Computed values

r²SCAN+D3(BJ) gives Hf2Se6Sn (R-3, rhombohedral) a mean atomic volume of 25.8 Å³/atom. TM predicts that ThCu2P2 (P-3m1) has a mean atomic volume of 17.5 Å³/atom. Experimentally, it has a volume of 18.18 Å³/atom (diffraction). r²SCAN+D3(BJ) gives Hf2Se3Te3Zr (P3m1, trigonal) a mean atomic volume of 27.8 Å³/atom. LDA predicts that Ni3Ta4 (P6/mmm, hexagonal) has a mean atomic volume of 14.0 Å³/atom. r²SCAN+D3(BJ) predicts that AlNZr3 (Cmcm, orthorhombic) has a mean atomic volume of 17.3 Å³/atom. PET-OMat-S (machine-learned potential) gives Sc6MgZnO2 (Fm-3m) a mean atomic volume of 17.5 Å³/atom. LDA predicts that In3Np (Pm-3m, cubic) has a mean atomic volume of 22.8 Å³/atom. SevenNet-l3i5 (machine-learned potential) predicts that CdO8Pd4 (R-3m, rhombohedral) has a mean atomic volume of 14.3 Å³/atom. HSE06 predicts that Cl5Cs2In (P4/mmm, tetragonal) (+0.5% uniaxial deformation along [100]) has a mean atomic volume of 37.5 Å³/atom. PBEsol predicts that As2Au2BaPb (P-3m1, trigonal) (+1.6% isotropic strain within the (11-20) plane) has a mean atomic volume of 25.0 Å³/atom. revTPSS predicts that TiRuFe2 (P4/mmm) (remark: not the ground state; doubtful) has a mean atomic volume of 13.0 Å³/atom. MEAM (force field) predicts that Fe2Pt (P-3m1) (at 10 GPa) has a mean atomic volume of 12.2 Å³/atom.